Computed values

With HSE06@PBE, we obtain for Sr2BN2Br in R-3m a calculated largest energy gap near the Fermi level of 3.561 eV and a calculated energy gap between occupied and unoccupied states of 3.561 eV.
Calculations on trigonal sodium selenite in P321, #150 with vdW-DF-C09 yield a calculated largest energy gap near the Fermi level of 4.036 eV and a calculated energy gap between occupied and unoccupied states of 4.036 eV.
With GGA-PBE, we obtain for orthorhombic Hf3ZrO8 in Amm2, #38 a calculated largest energy gap near the Fermi level of 4.452 eV and a calculated energy gap between occupied and unoccupied states of 4.452 eV.
With PBE0, we obtain for a neutral Te monovacancy (next to 1 Mg and 3 Zn) in monoclinic MgCd2Zn2Te5 in Cm, #8 (supercell size: 30 atoms) a calculated largest energy gap near the Fermi level of 2.360 eV and a calculated energy gap between occupied and unoccupied states of 2.360 eV.
Calculations on Na substituting for Li (3-fold site) in Li2CdZnF6 in R3 (1 in 8) with HSE06@PBE yield a calculated largest energy gap near the Fermi level of 6.205 eV and a calculated energy gap between occupied and unoccupied states of 6.205 eV.
Calculations on C substituting for N (site 5 of 8) in SiGe5N8 in Pm (1 in 16) with PBE0@PBE (remark: doubtful) yield a calculated largest energy gap near the Fermi level of 2.754 eV.
With r²SCAN, we obtain for a neutral Na monovacancy (next to 4 Bi and 4 Na) in cubic sodium bismuthide (supercell size: 32 atoms) a calculated largest energy gap near the Fermi level of 0.344 eV and a calculated energy gap between occupied and unoccupied states of 0.000 eV. Experiment gives Na3Bi (6-layer polytype, P63/mmc) a band gap of 0.07 eV (film, 4 layers, 4.5 K, scanning tunnelling spectroscopy).
Calculations on Ga substituting for B (next to 1 N) in rhombohedral B2NP in R3m, #160 (on 1 of 26 sublattice sites) with GFN1-xTB (tight binding) yield a calculated largest energy gap near the Fermi level of 0.696 eV and a calculated energy gap between occupied and unoccupied states of 0.696 eV.
With rev-vdW-DF2, we obtain for Cl substituting for S (site 1 of 2) in ZnPS3 in C2/m (1 in 18) (remark: doubtful: the moment doesn't fit the electron count, so bands are partly filled on this k-mesh) a calculated largest energy gap near the Fermi level of 0.942 eV and a calculated energy gap between occupied and unoccupied states of 0.000 eV. Experimentally, undoped ZnPS3 (C2/m) has a band gap of 3.4 eV.
With DFT-LDA, we obtain for Cl substituting for S (site 2 of 3) in trigonal ZrSnS3Se in P3m1, #156 (on 1 of 12 sublattice sites) a calculated largest energy gap near the Fermi level of 0.657 eV and a calculated energy gap between occupied and unoccupied states of 0.000 eV.
With GGA-PBEsol, we obtain for In substituting for Cd in tetragonal MgCdSn2P4 in I-4, #82 (on 1 of 4 sublattice sites) a calculated largest energy gap near the Fermi level of 0.741 eV and a calculated energy gap between occupied and unoccupied states of 0.000 eV.
Calculations on neutral antisite Si on the Sn sublattice in trigonal SnSi5 in P31m, #157 (supercell size: 36 atoms) with PW91 yield a calculated largest energy gap near the Fermi level of 0.346 eV and a calculated energy gap between occupied and unoccupied states of 0.346 eV.
Calculations on S substituting for Cl in cubic potassium hexachloropalladate(IV) in Fm-3m, #225 (with 16.7% sulfur) with HSE (remark: doubtful) yield a calculated largest energy gap near the Fermi level of 1.066 eV, a net magnetic moment of the simulation cell (spin only) of 0.000 μB and a maximum spin magnetic moment on a single atom of 0.000 μB.
With HSE, we obtain for neutral antisite S on the Mo sublattice in a sheet of molybdenum disulphide (supercell size: 36 atoms) a calculated largest energy gap near the Fermi level of 0.924 eV and a calculated energy gap between occupied and unoccupied states of 0.924 eV.
With DFT-LDA, we obtain for orthorhombic Sn3GeO8 in Pmmm, #47 a calculated largest energy gap near the Fermi level of 0.463 eV and a calculated energy gap between occupied and unoccupied states of 0.463 eV.
Calculations on triclinic dipotassium molybdate in P-1, #2 with vdW-DF-C09 yield a calculated largest energy gap near the Fermi level of 4.247 eV and a calculated energy gap between occupied and unoccupied states of 4.247 eV.